Computed values

MS-PBEl predicts that Ba4SrTe5 (R-3m) (+2.4% uniaxial deformation along [0001]) has a calculated smallest valence-to-conduction band gap at the same k-point of 2.442 eV.
r²SCAN+D4 predicts that Cl2SSr2 (R-3m) has a calculated smallest valence-to-conduction band gap at the same k-point of 4.573 eV.
SevenNet-l3i5 (machine-learned potential) gives C3GeSi5Sn3 (Cm) a longitudinal sound velocity v_l (polycrystalline) of 5.468 km s⁻¹, a transverse elastic wave velocity in the polycrystal of 2.717 km s⁻¹ and a Debye temperature (elastic) of 346.1 K.
ωB97X gives Al3GaN4 (P-4m2) a calculated smallest valence-to-conduction band gap at the same k-point of 9.761 eV. Experiment gives Al0.75Ga0.25N (alloy, wurtzite, P63mc) a band gap of 5.25 eV (film, 300 K, deep-UV photoluminescence).
HSE06 hybrid DFT predicts that ScTi2B6 (P6/mmm) (on the lattice of ScV2B6) has a calculated band-gap energy of 0.00 eV.
r²SCAN+SOC predicts that Zn3Al (P63/mmc) has a ΔH_f of 0.07 eV per atom.
GGA-PBEsol gives AlHf2In (I-4m2) a ΔH_f of -0.27 eV per atom.
r2SCAN meta-GGA gives BiCsF6Zn (P312) (-0.5% isotropic strain within the (10-10) plane) a length of lattice vector c of 6.324 Å, a density ρ of 4.612 g cm⁻³, a nearest-neighbor distance averaged over all atoms of 2.177 Å, a minimum distance from Zn to its nearest neighbors of 2.043 Å, a maximum distance from Zn to its first-shell neighbors of 2.046 Å and a strain perpendicular to the (10-10) plane of 0.588 %.
GGA-PBEsol predicts that C3OZr4 (Cmmm) has an incompressibility of 233 GPa.
PET-OMAD-S (machine-learned potential) gives Pd3Si2 (P-3m1) a VRH shear modulus G of 25.63 GPa, a Young's modulus E in the Hill approximation of 72.89 GPa, a C11 of 212.2 GPa, a C12 of 135.0 GPa, a C13 of 120.4 GPa and a C33 of 224.7 GPa.
TM predicts that alpha-PbO2-type germania (Pbcn) (shear strain of +1.8% between the [001] and [010] directions) has an E_strained − E_unstrained of 1.427 meV/atom and a shear stress component of 2.231 GPa.
GGA-PBEsol predicts that CoFeHfMn2Si4Zr (P2) has an electronic density of states near the Fermi level (within about 0.4 eV) of 0.744 states/eV per atom, a DOS spin polarization near E_F of -36.53 %, a VRH shear modulus G of 84.69 GPa, a Young's modulus E in the Hill approximation of 221.0 GPa, a maximum zone-centre phonon frequency ω_max of the modelled cell of 512.1 cm^-1 and a max. atomic spin moment m_s of 1.716 μB.